Calculated properties

## TiSn3S8 (space group P2/m)
HSE06+D3 results
volume per atom: 22.5 Å3/atom

## orthorhombic ZrPdSn (space group #62)
DFT (PBEsol) results
volume per atom: 19.2 Å3/atom
measured: ZrPdSn (F-43m): volume 21.05 Å³/atom (diffraction)

## Ba3In2O6 (space group I4/mmm)
r2SCAN meta-GGA results
volume per atom: 17.4 Å3/atom
measured: volume 17.29 Å³/atom (diffraction)

## monoclinic SnZnS2 (space group #8)
r²SCAN+D3(BJ) results
volume per atom: 22.1 Å3/atom

## tetragonal Tl2ZnSiTe4 (space group #121)
HSE06 hybrid DFT results
volume per atom: 31.4 Å3/atom

## cubic Cu3InTiSe4 (space group #215)
SCAN results
volume per atom: 24.0 Å3/atom

## monoclinic PtPd5 (space group #12)
DFT (PBEsol) results
volume per atom: 14.6 Å3/atom

## Mn2Fe2Co (space group Cm)
DFT (PBEsol) results
volume per atom: 10.1 Å3/atom

## CsKLu2P2O (space group I4mm)
r2SCAN meta-GGA results
volume per atom: 26.3 Å3/atom

## TaIr2 (space group P-1)
DFT (PBEsol) results
volume per atom: 15.1 Å3/atom

## tetragonal Ti4MoNi (space group #123)
HSE06 hybrid DFT results
volume per atom: 15.2 Å3/atom

## C40 NbSi2 (space group #180)
MACE-MPA-0 (machine-learned potential) results
volume per atom: 14.7 Å3/atom
measured: volume 14.60 Å³/atom (diffraction)

## hexagonal Sr2Pd6Cu3Ag (space group #187)
BEEF-vdW results
volume per atom: 19.2 Å3/atom

## orthorhombic Sr2Pd (space group #62)
PET-MAD-S 1.6 (machine-learned potential) results
volume per atom: 32.1 Å3/atom

## cubic ZnPb3Se4 (space group #221)
r2SCAN meta-GGA results
volume per atom: 27.2 Å3/atom

## tetragonal Fe8N (space group #139)
DFT (PBEsol) results
volume per atom: 10.6 Å3/atom

## tetragonal LiLuS2 (space group #141)
HSE06 hybrid DFT results
volume per atom: 19.6 Å3/atom

## monoclinic Sn2Ge2S3Se5 (space group #6)
r²SCAN+D3(BJ) results
volume per atom: 23.6 Å3/atom

## monoclinic RhPt2Pd8 (space group #12)
DFT (PBEsol) results
volume per atom: 14.5 Å3/atom

## monoclinic K2SrZn2Se3S (space group #8)
HSE06 hybrid DFT results
volume per atom: 28.7 Å3/atom

## tetragonal PtNi5 (space group #123)
r2SCAN meta-GGA results
volume per atom: 11.5 Å3/atom

## monoclinic Sb6S2Te7 (space group #12)
HSE06 hybrid DFT results
volume per atom: 32.8 Å3/atom

## hexagonal Ti4C2SSe (space group #187)
DFT (PBEsol) results
volume per atom: 12.6 Å3/atom

## PdPS (space group Pbcn)
r²SCAN+D3(BJ) results
volume per atom: 18.0 Å3/atom

## layered perovskite Sr2RuO4 (space group #139)
MACE-MPA-0 (machine-learned potential) results
volume per atom: 14.1 Å3/atom
measured: volume 13.56 Å³/atom (diffraction)

## triclinic ZnInGe (space group #2)
HSE06 hybrid DFT results
volume per atom: 20.5 Å3/atom

## orthorhombic Hf2ZnN (space group #63)
MACE-MPA-0 (machine-learned potential) results
volume per atom: 15.6 Å3/atom

## tetragonal V5MoMn4 (space group #123)
r²SCAN+rVV10 results
volume per atom: 12.1 Å3/atom

## monoclinic Cs2PbSbH (space group #11)
r2SCAN meta-GGA results
volume per atom: 40.3 Å3/atom

## orthorhombic Cu2Zn3 (space group #43)
optB88-vdW results
volume per atom: 13.1 Å3/atom

## tetragonal Pt4AgCu5 (space group #123)
EAM (force field) results
volume per atom: 13.2 Å3/atom

## orthorhombic Sc4Ag2MgCu (space group #38)
PET-OMat-S (machine-learned potential) results
volume per atom: 20.1 Å3/atom